Simulation summary

compound & symmetry & system & theory & remark & result & lab value \\
\hline
Sn$_5$STe$_4$ & No. 12 & - & HSE & doubtful: the gap is so narrow that the bands may be crossed or inverted & calculated minimum direct band gap 0.173 eV & - \\
Cs$_2$K$_2$BeSb$_2$ & No. 166 & on the lattice of Cs2K2BeAs2 & HSE & - & calculated minimum direct band gap 1.971 eV & - \\
half-Heusler NaMgP & F-43m & - & MN15-L & - & calculated minimum direct band gap 2.343 eV & - \\
Sc$_2$S$_2$Te & No. 71 & - & HSE & - & calculated minimum direct band gap 2.148 eV & - \\
ZnInNO & Pmc21 & - & vdW-DF-cx & - & calculated minimum direct band gap 0.266 eV & - \\
InGa$_3$N$_4$ & No. 38 & +2% biaxial strain in the (001) plane, other dimensions held & WC & - & calculated minimum direct band gap 0.624 eV & InGa3N4 (alloy, P63mc): band gap 2.55 eV (film, 105 nm, 295 K, optical transmission) \\
CsPbBr3 & R-3c & -1.5% biaxial strain in the (0001) plane & ωB97X & - & calculated minimum direct band gap 6.670 eV; energy relative to the unstrained structure 1.831 meV per atom; average in-plane normal stress (+ tensile, − compressive) -0.469 GPa & - \\
SnO & No. 31 & +1.5% shear strain between [100] and [010] & DFT-LDA & - & calculated minimum direct band gap 1.907 eV & unstrained SnO (P4/nmm): smallest direct gap 2.27 eV \\
RbAu$_3$Si & No. 160 & +1% biaxial strain in the (11-20) plane & HSE & - & calculated minimum direct band gap 0.308 eV; energy relative to the unstrained structure 1.318 meV per atom; average in-plane normal stress (+ tensile, − compressive) 0.882 GPa & - \\
Y2O2Te & I4/mmm & +1.6% biaxial strain in the (110) plane & HSE & - & calculated minimum direct band gap 2.997 eV & - \\
zinc-blende GaSb & F-43m & +4.5% shear strain between [110] and [001] & r2SCAN0 & - & calculated minimum direct band gap 1.597 eV; energy relative to the unstrained structure 8.653 meV per atom; shearing stress (τ) 2.254 GPa & unstrained GaSb (sphalerite, F-43m): band gap 0.7 eV \\
CaF$_2$ & No. 58 & - & HSE & - & calculated minimum direct band gap 8.979 eV & CaF2 (fluorite, Fm-3m): smallest direct gap 11.7 eV (single crystal, Γ15-Γ1 interband transition, above exciton peak, reflection spectra) \\